Formula & Symmetry & Case & Functional & Remark & Result & measured \\
\hline
In2Al3P2Sb3 & R3m & - & r2SCAN meta-GGA & - & lattice constant a 4.280 Å; lattice constant c 52.63 Å; density 4.402 g/cm³; mean distance to the nearest neighbour 2.571 Å; shortest distance from Sb to its first shell of neighbours 2.639 Å; longest distance from Sb to its first shell of neighbours 2.808 Å & - \\
Br3Cl2In3Tl2 & Cm & - & GGA-PBEsol & - & formation energy -0.79 eV/atom & - \\
HfNb & Cmmm & - & MS-B86bl & - & volume 19.5 Å³/atom & - \\
AlInSe3 & Cc & - & evGW@r2SCAN & - & theoretical band gap 2.80 eV & - \\
LaMnPb & P4/nmm & - & GGA-PBEsol & not the ground state; without LO-TO splitting & highest zone-center phonon frequency 158 cm-1 & - \\
O2TeY2 & I4/mmm & P = 2.5 GPa & r2SCAN meta-GGA & without LO-TO splitting & highest zone-center phonon frequency 531 cm-1 & - \\
HfS2Se2W & C2/m & - & r2SCAN meta-GGA & - & density of states within about 0.2 eV of the Fermi level 0.538 states/eV per atom & - \\
N2SiZn & I-42d & - & DD-RSH-CAM & - & theoretical smallest direct gap 5.558 eV & - \\
CaBi & P63/mmc & - & GGA-PBEsol & - & density of states within about 0.2 eV of the Fermi level 0.342 states/eV per atom; mean Fermi velocity 7.720 10⁵ m/s & - \\
Al6As4GaSb3 & C2/m & - & DFT-LDA & doubtful: it includes the strain energy of another functional's geometry & formation energy -0.11 eV/atom & - \\
MgYPdSi2 & F222 & - & GGA-PBEsol & - & density of states within about 0.4 eV of the Fermi level 0.238 states/eV per atom; highest zone-centre vibration of the computed cell 487.3 cm⁻¹ & - \\
AgGa3Sc2 & Pmm2 & - & r2SCAN meta-GGA & - & lowest optical phonon at the zone centre (negative if imaginary) 81.01 cm⁻¹ & - \\
Al2IrRu3Ta2 & P4mm & - & MACE-MPA-0 (machine-learned potential) & - & elastic constant C44 116.2 GPa; Poisson's ratio (Hill average) 0.331; longitudinal speed of sound in a polycrystal 5.562 km/s; transverse speed of sound in a polycrystal 2.796 km/s; elastic Debye temperature 379.6 K & - \\
AuBr7PbSn & P1 & - & r2SCAN-L & - & volume 32.1 Å³/atom & - \\
Mg3ZnO4 & P3m1 & - & HSE06 hybrid DFT & - & theoretical smallest direct gap 3.738 eV & - \\
AgMgSi2Sr & I-4m2 & - & r2SCAN meta-GGA & - & formation energy -0.38 eV/atom & - \\
As2Bi4Se3 & P-3m1 & - & r2SCAN+D3(BJ) & - & lowest optical phonon at the zone centre (negative if imaginary) 17.28 cm⁻¹ & - \\
MoSi2V & Pmm2 & at the lattice parameters of TiMoSi2 & GGA-PBEsol & - & phonon-limited resistivity at 300 K 20.9 μΩ cm & - \\
rock salt SSc & - & uniaxial strain ε = -2.25% along [001] & rev-vdW-DF2 & - & lowest optical phonon at the zone centre (negative if imaginary) 312.1 cm⁻¹ & - \\
Br6K2Th & P-31m & uniaxial strain ε = -2% along [11-20] & HSE06+D3(BJ) & without LO-TO splitting & highest zone-center phonon frequency 181 cm-1 & - \\
GeO4Ti & P2_12_12 & - & r2SCAN meta-GGA & - & density 5.278 g/cm³; mean distance to the nearest neighbour 1.877 Å; lattice constant a 4.441 Å; lattice constant b 4.817 Å; lattice constant c 5.426 Å; mean distance from the Ti site to its 6 nearest neighbours 1.961 Å & - \\
ScTiW & Imma & - & SCAN & doubtful: it includes the strain energy of another functional's geometry & formation energy 0.12 eV/atom & - \\
Al2SSe2 & I4_1md & - & r2SCAN+rVV10 & - & mean electron effective mass 0.39 m_e & - \\
CdHgS4Zn2 & R3m & uniaxial [11-20] strain of -4.5%, laterally clamped & DFT-LDA & - & energy relative to the unstrained cell 14.86 meV/atom; uniaxial stress, positive in tension -5.000 GPa & - \\
Br6HfIn2 & C2/m & - & DD-RSH-CAM+SOC & - & theoretical band gap 4.13 eV & - \\
AlBaGa2Si & I4mm & - & GGA-PBEsol & - & transverse speed of sound in a polycrystal 2.790 km/s; elastic Debye temperature 330.3 K & - \\
Bi2O2Te & I4/mmm & under biaxial strain of +0.8% in the (001) plane & TPSS & - & theoretical band gap 0.00 eV & - \\
downeyite (O2Se) & - & under biaxial strain of -3% in the (001) plane & r2SCAN+D3(BJ) & - & strain normal to the (001) plane 0.315 % & - \\
epsilon-In2S3 & - & - & r2SCAN meta-GGA & - & volume 22.3 Å³/atom & volume = 21.83 Å³/atom (diffraction) \\
MnAl & P4/mmm & at 15 GPa & GGA-PBEsol & doubtful: the cells may differ in a second way, such as a distortion that only some of them made, so their differences needn't come from the stated change & lattice constant a 2.840 Å; lattice constant c 2.840 Å & MnAl (τ, tetragonally distorted CsCl type, P4/mmm) at ambient pressure: a = 2.77, c = 3.54 Å \\
ScBiO3 & R-3 & - & HSE06 hybrid DFT & - & theoretical smallest direct gap 3.420 eV & - \\
BeMg2Te5Zn2 & R3m & uniaxial strain ε = -1.2% along [1-100] & r2SCAN meta-GGA & without LO-TO splitting & highest zone-center phonon frequency 468 cm-1 & - \\